Computed values

Crystal	Symmetry	System	Functional	Remark	Result	experiment
orthorhombic TiNbGaAl intermetallic	Pmmm	-1% biaxial strain in the (100) plane	HSE06	-	volume 16 Å³/atom	-
Mn2FeSi	Pmmm	-	PBEsol	doubtful	volume 11 Å³/atom	-
tetragonal TiZrBi intermetallic	I4/mmm	-	PET-OMAD-S (machine-learned potential)	-	elastic constant C44 28.66 GPa; Poisson's ratio (Hill average) 0.328	-
ZnCrP2O7	P1	-	r2SCAN	-	largest spin moment on one atom 3.352 μB	-
tetragonal VCu₃Zn₂ intermetallic	P4/mmm	-	AM05	-	density of states within about 0.4 eV of the Fermi level 0.536 states/eV per atom	-
trigonal HfWSe₃Te	P3m1	-	HSE06	doubtful: it includes the strain energy of another functional's geometry	formation energy -0.7 eV/atom	-
orthorhombic InSbS₃	Cmc2₁	-	MACE-MPA-0+D3(BJ) (machine-learned potential)	without LO-TO splitting	highest zone-center phonon frequency 309 cm-1	-
orthorhombic NbZrW intermetallic	Imma	-	r2SCAN	-	computed band gap 0.0 eV	-
triclinic tin lead oxide SnPb₂O₄	P1	+3% biaxial strain in the (001) plane	rVV10	-	volume 19 Å³/atom	-
rhombohedral vanadium iron aluminum silicide VFe₄AlSi₂	R3̄m	-1.5% biaxial strain in the (10-10) plane	HISS	without LO-TO splitting	highest zone-center phonon frequency 446 cm-1	-
tetragonal yttrium tin antimonide YSnSb₂	P4/mmm	-	PBEsol	-	bulk modulus 60 GPa	-
TiMo2Si2C5	R3m	+2% biaxial strain in the (0001) plane, other dimensions held	HSE06	-	density of states within about 0.2 eV of the Fermi level 0.330 states/eV per atom; energy relative to the unstrained cell 14.24 meV/atom; mean in-plane stress, positive in tension 9.414 GPa	-
α-silver gallium oxide	R3̄m	-2% uniaxial strain along [0001]	B3LYP	-	computed band gap 2.6 eV	unstrained AgGaO2 (3-layer polytype, R-3m): band gap 2.5 eV (powder, diffuse reflectance)
cubic Rh₃Ru intermetallic	Pm3̄m	-	HISS	-	lowest optical phonon at the zone centre (negative if imaginary) 184.1 cm⁻¹	-
monoclinic tantalum manganese chromium sulfide TaMnCrS₆	Cm	-	HSE06	-	net magnetic moment 0.7 μB/atom	-
1T-titanium disulfide	P3̄m1	+3.38% shear strain between [11-20] and [1-100]	vdW-DF-cx	without LO-TO splitting	highest zone-center phonon frequency 374 cm-1	-
tetragonal PbSnZnBeAs₄	I4̄	-	HISS	-	computed smallest direct gap 0.843 eV	-
Y6PdPtAg4	I4/mmm	-	r2SCAN	-	density 7.649 g/cm³; mean distance to the nearest neighbour 3.074 Å; lattice constant a 5.035 Å; lattice constant c 21.69 Å; mean distance from Pd to its 8 nearest neighbours 3.033 Å; mean distance from Pt to its 8 nearest neighbours 3.033 Å	-
trigonal Sn₃S₂Se₂Te₂	P3m1	-	rev-vdW-DF2	-	computed band gap 0.0 eV	-
hexagonal BaPt intermetallic	P6₃/mmc	-	HSE06	without LO-TO splitting	highest zone-center phonon frequency 138 cm-1	-
In5Ga2As3P4	R3m	-	r2SCAN	-	hole mass (harmonic mean over directions) 0.129 m_e	-
orthorhombic Nb₃CuAu₂Zn₆ intermetallic	Cmmm	-3.6% uniaxial strain along [010]	HSE06	-	lowest optical phonon at the zone centre (negative if imaginary) 45.49 cm⁻¹	-
chalcopyrite magnesium silicon nitride	-	+3% biaxial strain in the (001) plane, other dimensions held	PET-OMAD-S (machine-learned potential)	-	energy relative to the unstrained cell 22.17 meV/atom; mean in-plane stress, positive in tension 10.45 GPa	-
orthorhombic scandium gallium aluminum nitride ScGaAlN₃	Imm2	-	PBEsol	-	bulk modulus 227 GPa	-